Computed values

When a neutral vacant Ba site in alpha-BaCu₂S₂ (40-atom cell, chemical potentials of the pure elements) is calculated with PBEsol, the formation enthalpy is 4.30 eV.
We ran r²SCAN+D3(BJ) on a 2D sheet of titanium disulphide (P6₃mc) (5-layer) (remark: doubtful: the smearing may have much effect on the result) and found that its theoretical bandgap energy is 0.17 eV. When TiS2 (P-3m1) is measured, the band gap is 1.0 eV (film, 1 layer, ARPES).
When neutral antisite Si on the Ni sublattice in TaNiSi (Pnma) (24-atom host supercell) is calculated with LDA, the electronic density of states near the Fermi level (within about 0.4 eV) is 0.439 states/eV per atom.
When Ca₂ZrO₄ (Pbam) is calculated with HSEsol, the theoretical lowest direct bandgap is 5.430 eV and the directionally averaged hole effective mass (harmonic mean) is 1.685 m0.
We ran BEEF-vdW on SnGe2 (Pmm2) and found that its electronic density of states near the Fermi level (within about 0.4 eV) is 0.085 states/eV per atom.
When TiMoSe2Te2 (P3m1) is calculated with r²SCAN+rVV10, the lattice parameter a is 3.519 Å and the cell length c is 26.87 Å.
We ran HSE06+D3(BJ) on Pd2Se3S (P-3m1) and found that its E_form is -0.33 eV atom⁻¹.
When La₂Ru₅Si₄ (Fmmm) is calculated with HSE06, the electronic density of states near the Fermi level (within about 0.4 eV) is 0.197 states/eV per atom.
We ran PBEsol on a (10-10) film of Ti3Pd3Ge2Si (about 11 Å thick (on the ordered crystal's own axes)) and found that its electronic density of states near the Fermi level (within about 0.2 eV) is 0.929 states/eV per atom.
We ran HSE06 on neutral antisite Ge on the Au sublattice (4-fold site) in La₂MnAu₃Ge₄ (P4̄m2) (30-atom cell, chemical potentials of the pure elements) (remark: doubtful: it includes the strain energy of another functional's geometry) and found that its formation enthalpy is 1.61 eV.
When a (110)-oriented Pt₄Ni surface (I4/m) (t_film = 12.9 Å) is calculated with HSE06, the magnetization M is 0.61 μB per atom.
When a (100) film of ScPd2Cu (about 10 Å thick ({110} on the underlying tetragonal axes), with Mn for the outermost Cu) is calculated with PBEsol, the magnetization M is 0.42 μB per atom.
We ran HSE06 on neutral antisite Au on the Zn sublattice (8-fold site) in La₂Au₃Zn₆ (P31m) (33-atom cell, chemical potentials of the pure elements) (remark: doubtful: it includes the strain energy of another functional's geometry) and found that its formation enthalpy is -0.44 eV.
We ran r²SCAN+SOC on the (010) surface of BaN3Cl (P21/m) (6.7 Å film) (remark: doubtful: it includes the strain energy of another functional's geometry) and found that its surface energy σ is 0.39 J m-2.
We ran LDA on a Mn atom occupying a Ti lattice site (3-fold site) in WTiC₂ (P31m) (site fraction 1/9) and found that its electronic density of states near the Fermi level (within about 0.4 eV) is 0.468 states/eV per atom.
When a (001)-oriented SrAl₂TiO₆ surface (C2/c) (t_film = 8.3 Å) is calculated with TM (remark: doubtful: it includes the strain energy of another functional's geometry), the surface energy σ is 1.18 J m-2.
When a (112̄0)-oriented MgSn₄Te₅ surface (R3̄m) (t_film = 4.4 Å) is calculated with r2SCAN, the surface energy σ is 0.14 J m-2.
When Zr₄AsSe₂S₃ (C2/m) is calculated with SevenNet-0 (machine-learned potential), the volume per atom is 22.6 Å³/atom.
We ran HISS+SOC on a (100)-oriented SrAgAl₂Si surface (Imm2) (t_film = 6.3 Å) (remark: doubtful: it includes the strain energy of another functional's geometry) and found that its surface energy σ is 1.12 J m-2.
We ran PBEsol+DMFT on B2 VRu (Pm-3m) and found that its largest paramagnetic-state d-shell local moment at long times is 0.445 μB and its maximum equal-time d-shell moment is 1.887 μB.
We ran MACE-MPA-0 (machine-learned potential) on BaLaCuS₃ (P2₁/m) and found that its volume per atom is 26.8 Å³/atom.
We ran LDA on a Sc atom occupying an In lattice site in La₆In₂CO (Fm3̄m) (site fraction 1/8) and found that its electronic density of states near the Fermi level (within about 0.4 eV) is 0.707 states/eV per atom.
When CaZn₂AlSi (Imm2) is calculated with PBEsol (remark: without LO-TO splitting), the highest Γ-point phonon frequency is 370 cm⁻¹.
When the (100) surface of LaPdCuSn2 (P4/nmm) (6.7 Å film) is calculated with r2SCAN, the nearest-neighbor distance averaged over all atoms is 2.749 Å, the film thickness t from the outermost nuclear positions is 4.911 Å and the shortest nearest-neighbor distance is 2.555 Å.